Simulation summary

Formula, Space group, System, Functional, Remark, Computed energy band gap [eV], experimental value
orthorhombic stannous chloride, "Pnma, No. 62", in the SnBr₂ lattice, HSE12s, -, 3.63, "unstrained SnCl2 (Pnma): band gap = 3.9 eV (300 K, diffuse reflectance)"
tetragonal Co₅Mn₄, "I4/mmm, No. 139", uniaxially strained by +2.4% along [100], r²SCAN, -, 0.00, -
hexagonal HfNi₆Ge₄, "P6̄m2, No. 187", -, r²SCAN, -, 0.00, -
monoclinic Sc₆TeSSe, "Cm, No. 8", -, GGA-PBEsol, -, 0.00, -
hexagonal MoV₂Se₆, "P6̄m2, No. 187", uniaxially strained by +2% along [112̄0], HSE, -, 0.24, -
rhombohedral Au₃AsTe₃, "R3m, No. 160", in the Tl₃AsTe₃ lattice, HSEsol, -, 0.00, -
triclinic Al₂Ga₃InAs₂Sb₄, "P1, No. 1", "uniaxial strain ∥ [010]: +2%, transverse dimensions constant", GGA-PBEsol, doubtful: the gap is so narrow that the bands may be crossed or inverted, 0.11, -
monoclinic Pt₂HfSe₆, "C2/m, No. 12", -, HSE, -, 1.07, -